Computed values

SevenNet-l3i5 (machine-learned potential) predicts that Zn4CdMg3O8 (space group Pm) (-2% uniaxial strain along [001]) has an energy relative to the unstrained structure of 2.283 meV atom⁻¹ and a longitudinal stress in uniaxial tension (+) or compression (−) of -2.799 GPa.
DFT-PBEsol gives LaAs2AlO6 (space group R3) (at 7.5 GPa) a calculated energy gap of 3.17 eV.
DFT-PBEsol predicts that CoFeLu2C2 (space group Pmmm) (+1.2% biaxial strain in the (100) plane) (remark: doubtful: the average over energy may be far from the value at the Fermi level itself, and can even change the other way) has a N(E) within ~0.2 eV of EF of 0.656 states/eV per atom.
HSE06@PBE predicts that Zr2SrBaO6 (space group Amm2) (+1.5% shear strain between [010] and [001]) has a calculated energy gap of 5.18 eV.
DFT-PBEsol predicts that AlBaBO3F2 (space group P-62c) has a calculated energy gap of 6.31 eV. In experiments on it, the optical gap is 7.52 eV (UV absorption edge).
PET-MAD-S 1.6+D3(BJ) (machine-learned potential) gives CdBeSSe (space group R3m) a GH of 29.15 GPa, a Young's modulus E in the Hill approximation of 76.20 GPa, a second-order elastic constant C11 of 99.91 GPa, a second-order elastic constant C12 of 40.06 GPa, a second-order elastic constant C13 of 42.78 GPa and a second-order elastic constant C33 of 153.3 GPa.
PET-OMAD-S (machine-learned potential) gives CdBaSb2 (space group I4/mmm) (-4.5% biaxial strain in the (001) plane, other dimensions held) an energy relative to the unstrained structure of 47.35 meV atom⁻¹ and a mean biaxial stress (tension positive) of -6.169 GPa.
LAK predicts that PbZnS2 (space group P4mm) (at 4 GPa) (remark: doubtful) has a N(E) within ~0.2 eV of EF of 0.051 states/eV per atom.